Compound  Symmetry  System  Theory  Computed band gap [eV]  experimental value
hexagonal titanium indium carbide Ti2InC  P63/mmc  +1% biaxial strain in the (0001) plane  PBEsol  0.00  unstrained Ti2InC (P63/mmc): band gap = 0 eV (a metal, no gap)
rhombohedral MgGeN2  R3m  -  optB88-vdW  0.00  MgGeN2 (Pna21): band gap = 4.28 eV (film, optical transmittance)
tetragonal PtS  -  -1% biaxial strain in the (001) plane  HSE06  1.58  unstrained PtS (P42/mmc): band gap = 1.4 eV (powder, diffuse reflectance)
trigonal lithium zirconium nitride Li2ZrN2  P-3m1  +1.6% biaxial strain in the (0001) plane, other dimensions held  GW (G0W0@PBEsol)  2.74  -
rock-salt NaCl  Fm-3m  -  HSE06@PBE  6.46  band gap = 8.5 eV (rock-salt, approximate)
β-cristobalite SiO2  I-42d  -4.5% biaxial strain in the (110) plane  HSE06@PBE  8.06  unstrained SiO2 (quartz, P3121): band gap = 9.0 eV (approximate)
CdAs2  I4122  -  HSE06@PBE  0.91  band gap = 1.0 eV (approximate value, crystalline)
rutile GeO2  -  -1.5% biaxial strain in the (001) plane  HSE06@PBE  3.58  unstrained GeO2 (rutile, P42/mnm): band gap = 4.68 eV
tetragonal scandium gallium nitride Sc2GaN3  I4/mmm  -  PBEsol0  2.14  -
monoclinic barium magnesium bismuth arsenide BaMg2BiAs  C2/m  -  optB88-vdW  0.59  -
rhombohedral CaCN2  R-3m  at 5 GPa  HSE06@PBE  4.99  -
2H-SiC  -  at 10 GPa  GW (G0W0@PBE)  3.08  SiC (2H, P63mc) at ambient pressure: band gap = 3.2 eV
tetragonal magnesium zinc oxide Mg2ZnO3  I4/mmm  +2.25% biaxial strain in the (001) plane, other dimensions held  PBE+D3(BJ)  2.24  -
cubic Sc3TiRu4 intermetallic  Im-3m  -  PBEsol  0.00  -
w-BN  -  +1.5% shear strain between [1-100] and [0001]  GW (G0W0@PBE)  6.71  unstrained BN (phase not stated): band gap = 6.4 eV (300 K, indirect)
tetragonal TiSiC2  P-4m2  -2% biaxial strain in the (110) plane  HSE06  0.99  -